Calculated properties

Ta₃VCo₂ (#42) by hybrid DFT (HSE06) => energy of formation 0.02 eV per atom
SrSbAsO₆ (#149) by SCAN+rVV10 (remark: doubtful: it includes the strain energy of another functional's geometry) => energy of formation -2.09 eV per atom
Ag4Cu (Cmcm) by DFT (r2SCAN) => energy of formation 0.06 eV per atom
Sc₂Au₃Ag (#99) by SCAN+rVV10 (remark: doubtful: it includes the strain energy of another functional's geometry) => energy of formation -0.89 eV per atom
Ag2CuSn (Pm) by r2SCAN+D3(BJ) (remark: doubtful: it includes the strain energy of another functional's geometry) => energy of formation 0.07 eV per atom
Ti₄FeNi (#65) by r2SCAN+rVV10 => energy of formation -0.18 eV per atom
ordered Cs₀.₇₅Rb₀.₂₅ScS₂ (#160) by DFT-PBEsol => energy of formation -1.76 eV per atom
HgHI (#1) by PET-OMat-S+D3(BJ) (machine-learned potential) => energy of formation -0.29 eV per atom
GaAl₂As₃ (#36) by LAK (remark: doubtful: it includes the strain energy of another functional's geometry) => energy of formation -0.54 eV per atom
MoReSn₂S₈ (#187) by r2SCAN-L (remark: doubtful: it includes the strain energy of another functional's geometry) => energy of formation -0.37 eV per atom
TiAl2 (Pmmn) by DFT (LDA) (remark: doubtful: it includes the strain energy of another functional's geometry) => energy of formation -0.20 eV per atom
TiTaSb (#139) by DFT-PBEsol => energy of formation -0.37 eV per atom
ordered In₂Al₁.₅Ga₀.₅NAs₃ (#8) by hybrid DFT (HSE06) (remark: doubtful: it includes the strain energy of another functional's geometry) => energy of formation -0.37 eV per atom
TiTaMoCo (#216) by DFT (r2SCAN) => energy of formation -0.19 eV per atom
Cd2HgS2Se (Cmc21) by MACE-MPA-0 (machine-learned potential) => energy of formation -0.49 eV per atom
BaCoGe (#129) by DFT-PBEsol => energy of formation -0.41 eV per atom
Sc₃Pd₂Ni (#164) by r2SCAN+rVV10 => energy of formation -0.76 eV per atom
Se3S5 (P1) by r2SCAN+D3(BJ) => energy of formation 0.03 eV per atom
TlCdBr₃ (#62) by DFT-PBEsol => energy of formation -0.97 eV per atom
Mg2ZnCoF8 (P-1) by DFT-PBEsol => energy of formation -2.75 eV per atom
ordered Fe₂CuAl₁.₅Ga₁.₅ (#139) by DFT-PBEsol => energy of formation -0.21 eV per atom
BaV₂F₆ (#162) by DFT-PBEsol (remark: not the ground state) => energy of formation -2.87 eV per atom
Sn₂Ag₃AuIn₂Bi₂ (#156) by DFT (r2SCAN) => energy of formation 0.12 eV per atom
A15 V₃Pd by RPA@r2SCAN (remark: doubtful: it includes the strain energy of another functional's geometry) => energy of formation -0.17 eV per atom
Ta₂S, atomically thin sheet by DFT (LDA) => energy of formation -0.66 eV per atom
WHg₂TlF₆ (#71) by DFT (r2SCAN) => energy of formation -2.00 eV per atom
Fe₃Pt₄Cu (#123) by DFT (LDA) (remark: doubtful: it includes the strain energy of another functional's geometry) => energy of formation -0.15 eV per atom
BaSeS (Cmcm) by r2SCAN+D3(BJ) => energy of formation -1.67 eV per atom
ordered In₀.₂₅Al₀.₇₅P₀.₇₅Sb₀.₂₅ (#160) by DFT (LDA) (remark: doubtful: it includes the strain energy of another functional's geometry) => energy of formation -0.33 eV per atom
Ca₂InGaPN (#44) by DFT (r2SCAN) => energy of formation -0.73 eV per atom
PtS₂ (#227) by DFT (LDA) (remark: doubtful: it includes the strain energy of another functional's geometry) => energy of formation -0.50 eV per atom [expt.: PtS2 (P-3m1): formation enthalpy = -110 kJ/mol (at 298 K)]
MnNiS₄ (#12) by PET-OMat-S (machine-learned potential) (remark: doubtful: it includes the strain energy of another functional's geometry) => energy of formation -0.37 eV per atom